- FrGaO2 in I-42d: HSE06 C13 58.84 GPa, C33 85.49 GPa, C44 39.48 GPa, ν_H 0.312, polycrystalline P-wave velocity 3.956 km/s, transverse sound velocity v_t of the polycrystalline aggregate 2.069 km/s
- TiPd7 in I4/mmm, +2.4% biaxial strain in the (100) plane, other dimensions held: r2SCAN lowest Γ-point phonon frequency excluding acoustic modes (imaginary reported as negative) 85.60 cm^-1
- Si4GeC3 in P-43m, +0.8% biaxial strain in the (001) plane: HSE03 average DOS within approximately ±0.2 eV of the Fermi level 0.080 states/eV per atom, total energy per atom referenced to zero strain 1.659 meV per atom, average in-plane stress (tensile positive) 2.586 GPa
- Cu2GeS2Te in Imm2, -2% uniaxial strain along [010]: PBEsol average volume per atom 20.2 Å³/atom
- Cd3HgS2Se2 in R3m, +3% biaxial strain in the (10-10) plane, other dimensions held: PBEsol (remark: doubtful: the gap is so narrow that the bands may be crossed or inverted) theoretical lowest direct band-gap energy E_dir 0.067 eV
- Sc3CoPt2 in P4/mmm: HSE06 lowest Γ-point phonon frequency excluding acoustic modes (imaginary reported as negative) 77.74 cm^-1
- 1T-platinum ditelluride: HSE06 (remark: without LO-TO splitting) highest-frequency Γ mode without LO–TO splitting 176 cm^-1
- GaAl2N3 in Imm2, at 12 GPa: PBEsol lowest Γ-point phonon frequency excluding acoustic modes (imaginary reported as negative) 209.8 cm^-1, lattice thermal conductivity (κ_xx + κ_yy + κ_zz)/3 at 300 K 137.5 W/m·K, mean κ_lat of the monoisotopic crystal at T = 300 K 145.7 W/m·K
- ZrPd2 in Fmmm: PBEsol average DOS within approximately ±0.4 eV of the Fermi level 0.560 states/eV per atom, Γ-point frequency of the computational cell's topmost phonon branch 202.8 cm^-1
- Cs3RbTe2 in P-4m2: HSE06 incompressibility 11 GPa
- CaAu2AgZn2 in P-3m1: WC heat of formation -0.41 eV/atom
- Pd10CdIn in C2/m: TPSS theoretical E_gap 0.00 eV
- C15 NbCr2, +1.6% uniaxial strain along [001]: AM05 average volume per atom 13.5 Å³/atom; vs observed: unstrained NbCr2 (Fd-3m): volume 14.13 Å³/atom (diffraction)
- Zr2RuSi2 in Immm: r2SCAN average volume per atom 16.7 Å³/atom
- PtCu2Zn3 in P4/mmm: r2SCAN+SOC average DOS within approximately ±0.2 eV of the Fermi level 0.258 states/eV per atom
- LuHfGe4 in Pm: optB88-vdW average volume per atom 19.6 Å³/atom